According to HSE06 hybrid DFT, tetragonal Mg2Ba3 in P4/mmm has a calculated band gap of 0.00 eV.
At the DFT (PBEsol) level, the (100) surface of In3PAs2 in I-4m2 (6.4 Å film) shows a calculated band gap of 0.36 eV. In experiments on bulk In3PAs2 (alloy, F-43m), the band gap is 0.7 eV (0 K, transmission edge and photoluminescence).
According to HSE06 hybrid DFT, a tetragonal Al2Pt5Mg(100) slab in I4/mmm (4.0 Å film) has a calculated band gap of 0.00 eV.
At the HISS level, a trigonal dilithium hexafluorozirconate(11-20) slab (7.5 Å film) shows a calculated band gap of 7.49 eV.
At the HISS level, orthorhombic Zn2NiSc3 in Cmmm shows a calculated band gap of 0.00 eV.
At the N12 level, orthorhombic ordered Mg1.5Zn1.5Ga in Cmcm shows a calculated band gap of 0.00 eV.
According to HSE06+D3, a sheet of monoclinic Sn4HfSSe9 in Cm (2 layers) has a calculated band gap of 1.04 eV.
At the HSEsol level, a monoclinic CuLi5O4(100) slab in C2/m (6.7 Å film) shows a calculated band gap of 2.37 eV.
At the HSE06 hybrid DFT level, an orthorhombic Au2Ag2AsF(010) slab in Fdd2 (3.6 Å film) shows a calculated band gap of 1.76 eV.
According to HSE06 hybrid DFT, rhombohedral BiSc6O12 in R-3 has a calculated band gap of 0.00 eV.
At the HSE06 hybrid DFT level, a tetragonal CrBa2O3F(100) slab in P4/nmm (7.9 Å film) shows a calculated band gap of 2.40 eV.
According to r2SCAN+D3(BJ), TaPt2SeS4Te in Cm has a calculated band gap of 0.00 eV.
At the HSE12s level, the (10-10) surface of Sc3PtZn3Si2 in P-62m (11.3 Å film) shows a calculated band gap of 0.00 eV.
At the HSE12s level, monoclinic FeY2C2 in C2/m shows a calculated band gap of 0.00 eV.
At the r2SCAN meta-GGA level, Hf2ZrSnO8 in P-42m shows a calculated band gap of 4.55 eV.
According to TASK, Al2Ge2O7 in P21/c has a calculated band gap of 5.55 eV.